Compound & Symmetry & Theory & Result & measured \\
\hline
Hg3Sb2At2 & P-1 & r2SCAN+rVV10 & electric field gradient (EFG) Vzz at antimony nuclei -18.8 ×10²¹ V/m²; asymmetry parameter of the electric field gradient at Sb 0.74; Sb quadrupolar coupling magnitude 246 MHz; Sb NQR frequency ν_NQR (highest line) 68.1 MHz; electric field gradient (EFG) Vzz at astatine nuclei 98.6 ×10²¹ V/m²; asymmetry parameter of the electric field gradient at At 0.12 & - \\
CaF₆Sb & R3̄, No. 148 & HSE06 & theoretical Eg^dir 1.70 eV; theoretical energy gap including spin-orbit interaction 1.54 eV & - \\
La2IrPd3In2 & P3m1 & r²SCAN & La 5d orbital occupancy per atom 2.1; normalized first moment of the occupied La 5d projected density of states about EF -2.44 eV; La 4f orbital occupancy per atom 0.2; normalized first moment of the occupied La 4f projected density of states about EF -2.11 eV; Ir 5d orbital occupancy per atom 8.1; normalized first moment of the occupied Ir 5d projected density of states about EF -2.11 eV & - \\
Ag₅EuIn & Pnma, No. 62 & r²SCAN & ε1 at 633 nm -14; imaginary part of the dielectric function at 633 nm 14 & - \\
Br₂I₄Rb₂Tc & C2/m, No. 12 & r2SCAN+rVV10 & ⟨q_Bader⟩(Rb) 0.85 e; ⟨q_Bader⟩(Tc) 1.17 e; ⟨q_Bader⟩(I) -0.45 e; ⟨q_Bader⟩(Br) -0.54 e & - \\
ordered Ta₀.₅Nb₀.₅Ni₂Ir & Amm2, No. 38 & r²SCAN & V/N 13.1 Å³ per atom & - \\
NaB₆C₆N₁₂H₃₀I & R3̄, No. 148 & r2SCAN+rVV10 & V/N 9.9 Å³ per atom & volume 10.73 Å³/atom (diffraction) \\
Br₅Na₂Sn & Cmcm, No. 63 & r2SCAN+rVV10 & CIELAB lightness L* 39; CIELAB a* 1; CIELAB yellow-blue coordinate b* 0.00; CIELAB chroma 1 & - \\
La2Pt3P & Fmmm & r²SCAN & ρλ along the worst axis 47.7 ×10⁻¹⁶ Ω m² & - \\
Nb4MoSi3 & I4/mcm & r²SCAN & imaginary part of the interband dielectric function at 0.5 eV 68; imaginary part of the interband dielectric function at 0.75 eV 48; imaginary part of the interband dielectric function at 1 eV 43; imaginary part of the interband dielectric function at 1.25 eV 34; imaginary part of the interband dielectric function at 1.5 eV 39; imaginary part of the interband dielectric function at 2 eV 25 & - \\
Mn2Pd2Au3 & C2/m & r²SCAN & Drude plasma energy ħΩ_p 4.06 eV; root mean square (RMS) electron velocity on the Fermi surface 6.08 ×10⁵ m/s; bulk resistivity × electron mean free path 19.2 ×10⁻¹⁶ Ω m²; smallest intraband plasma frequency 3.60 eV; highest plasma frequency ωp in any direction 4.61 eV; ρλ product along the best axis 15.9 ×10⁻¹⁶ Ω m² & - \\
C₈TaTi₇ & Fm3̄m, No. 225 & r²SCAN & ⟨q_Bader⟩(Ti) 1.79 e; ⟨q_Bader⟩(Ta) 2.08 e; ⟨q_Bader⟩(C) -1.83 e & - \\
CdCu₂S₂Se₂Sn & C2, No. 5 & r²SCAN & electron density-of-states effective mass 0.050 m_e; CB effective density of states at room temperature 2.8e+17 cm^-3; splitting between the lowest and second-lowest conduction bands 1.97 eV; valence-band hole effective mass 0.89 m_e; mh* (DOS) 1.8 m_e; effective density of states at the valence band edge at room temperature 5.9e+19 cm^-3 & - \\
Y6MgAg5 & Immm & r²SCAN & unscreened Drude plasma energy 3.68 eV; lowest bare plasma energy over all polarisations 3.49 eV; lowest-energy plasmon 11.26 eV; plasmonic quality factor −ε1/ε2 at 633 nm 0.32; solar-weighted absorptance of an optically thick sample 41 %; fraction of daylight transmitted by a 10-nm-thick film 45 % & - \\
InRh₅Zr₂ & Pbam, No. 55 & r²SCAN & ⟨q_Bader⟩(Zr) 1.72 e; ⟨q_Bader⟩(Rh) -0.77 e; ⟨q_Bader⟩(In) 0.38 e & - \\
garnet-type Cr₂Ge₃Mn₃O₁₂ & - & r2SCAN+U & pressure coefficient of the band gap dE_g/dP 11.2 meV/GPa; theoretical slope of Eg versus the natural logarithm of volume -1.69 eV; theoretical dE_g^dir/d ln V -1.69 eV; d ln M/d ln V 0.03; bulk modulus 151 GPa & - \\
RhSbTe & P2₁3, No. 198 & r²SCAN & electric field gradient (EFG) Vzz at rhodium nuclei -5.10 ×10²¹ V/m²; asymmetry parameter of the electric field gradient at Rh 0.00; electric field gradient (EFG) Vzz at antimony nuclei 30.1 ×10²¹ V/m²; asymmetry parameter of the electric field gradient at Sb 0.00; Sb quadrupolar coupling magnitude 395 MHz; Sb NQR frequency ν_NQR (highest line) 118 MHz & - \\
MnPdZn₂ & Fm3̄m, No. 225 & r²SCAN & Mn magnetic moment 3.89 μ_B; Pd magnetic moment 0.10 μ_B; Zn magnetic moment -0.05 μ_B & - \\
Ag₃CuO₈Pd₃ & C2/m, No. 12 & r2SCAN+U & NN Cu–O separation 1.94 Å; NN Pd–O separation 2.01 Å; NN Ag–O separation 2.07 Å & - \\
CaCu6Ga2 & P4/mmm & r²SCAN & NN Cu–Ga separation 2.43 Å; NN Cu–Cu separation 2.47 Å; NN Ca–Ga separation 3.16 Å & - \\
B₆ScTa₂ & P6/mmm, No. 191 & r²SCAN & elastic constant C11 631 GPa; elastic constant C12 91.3 GPa; elastic constant C13 153 GPa; elastic constant C33 462 GPa; elastic constant C44 261 GPa & - \\
Al₅Ba₂Ca₃In & P6̄m2, No. 187 & r²SCAN & imaginary part of the interband dielectric function at 0.5 eV 70; imaginary part of the interband dielectric function at 0.75 eV 53; imaginary part of the interband dielectric function at 1 eV 41; imaginary part of the interband dielectric function at 1.25 eV 25; imaginary part of the interband dielectric function at 1.5 eV 16; imaginary part of the interband dielectric function at 2 eV 16 & - \\
C₅Sc₇ & C2/m, No. 12 & r²SCAN & unscreened Drude plasma energy 1.80 eV; lowest bare plasma energy over all polarisations 1.36 eV; lowest-energy plasmon 10.85 eV; solar-weighted absorptance of an optically thick sample 61 %; fraction of daylight transmitted by a 10-nm-thick film 33 %; hyperbolic bandwidth 0.00 eV & - \\
cesium arsenic bromide (Cs₃As₂Br₉) & P3̄m1, No. 164 & r2SCAN+rVV10 & m* of holes parallel to the (001) plane 2.6 m_e; hole effective mass along the c axis 0.54 m_e & - \\